First-principles data

According to r²SCAN+D3(BJ)-ATM, α-Zn₂V₂O₇ (space group C2/c) ((001) biaxial strain, ε = +2%) has a calculated electronic band gap of 2.9 eV.
According to BLYP, BaYB₂O₆ (space group R-3) has a calculated electronic band gap of 0.0 eV.
At the HSE level, wurtz-stannite Ag₂CdSiS₄ ([010], [100] shear strain component = +1.2%) shows a calculated electronic band gap of 2.2 eV. Experimentally, unstrained Ag2CdSiS4 (Pmn21) has a band gap of 2.56 eV (powder, diffuse reflectance).
According to PBEsol0, ScAlTa₂O₈ (space group Cmmm) has a calculated electronic band gap of 4.7 eV.
According to GW (G0W0 from PBEsol), TlSbF₆ (space group R-3m) has a calculated electronic band gap of 7.9 eV.
According to r²SCAN, B20 RuSi (uniaxially strained by +1% along [110]) has a calculated electronic band gap of 0.3 eV. In the lab, unstrained RuSi (P213) shows a band gap of 0.31 eV (activated resistivity).
At the HSE level, alpha-PbO2-type GeO2 (space group Pbcn) (+1.8% shear strain between [001] and [010]) shows a calculated electronic band gap of 4.1 eV. Experimentally, unstrained GeO2 (rutile, P42/mnm) has a band gap of 4.68 eV (10 K, optical absorption).
At the PBEsol+D3(BJ) level, AgAlTe2 (space group I-42d) shows a calculated electronic band gap of 1.1 eV. As measured, it has a band gap of 2.27 eV.
At the DD-r²SCANH level, MgZn₃Se₃Te (space group P3m1) ((11-20) biaxial strain, ε = +1%) shows a calculated electronic band gap of 1.8 eV.
According to HSE, MoP₂ (space group C2/m) ((001) biaxial strain, ε = +1.5%) has a calculated electronic band gap of 0.0 eV. Measurements on unstrained MoP2 (orthorhombic Cmc21) find a band gap of 0 eV (metallic, no gap).
At the HSE06+D3(BJ) level, HfSnS₄ (space group P3m1) ((0001) biaxial strain, ε = -0.75%) shows a calculated electronic band gap of 2.0 eV.
At the PBEsol+DMFT level, Ti2SiAsTe2 (space group P-4m2) shows a calculated electronic band gap of 0.0 eV.
At the r²SCAN level, Mg₂RuPtCu₄ (space group I4/mmm) shows a calculated electronic band gap of 0.0 eV.
At the DD-RSH-CAM level, In₂GaAlAs₃P (space group Cm) (under biaxial strain of +2% in the (001) plane, other dimensions fixed) shows a calculated electronic band gap of 1.1 eV.
According to GGA-PBEsol, AgAlS₂ (space group C2) has a calculated electronic band gap of 1.3 eV. In the lab, AgAlS2 (I-42d) shows a band gap of 3.19 eV (single crystal, 300 K, thermoreflectance).
According to r²SCAN, Sc₃Ni₂Zn (space group P4/mmm) ((100) biaxial strain, ε = +1.2%) has a calculated electronic band gap of 0.0 eV.
At the DD-RSH-CAM+SOC level, LuClI₂ (space group P2₁/m) shows a calculated electronic band gap of 4.1 eV.
At the GGA-PBEsol level, ilmenite-type ZnGeO3 (space group R-3) (-2.4% biaxial strain in the (0001) plane) shows a calculated electronic band gap of 2.7 eV.
At the AM05 level, ScTaAg (space group P4/nmm) shows a calculated electronic band gap of 0.0 eV.
According to HISS, NbS₂ (space group C2/m) has a calculated electronic band gap of 0.0 eV. In the lab, NbS2 (2H, P63/mmc) shows a band gap of 0 eV (a metal, no gap).
According to PBEsol+SOC, FeIr₃ (space group R-3m) has a calculated electronic band gap of 0.0 eV.
At the HSE level, InAl₃B₂As₆ (space group P3m1) shows a calculated electronic band gap of 0.0 eV.
At the HSE level, Al₃GaN₄ (space group Cm) shows a calculated electronic band gap of 4.9 eV. Experiment gives Al0.75Ga0.25N (alloy, wurtzite, P63mc) a band gap of 5.25 eV (film, 300 K, deep-UV photoluminescence).
According to HSE, LaSCl (space group Pnma) has a calculated electronic band gap of 2.7 eV.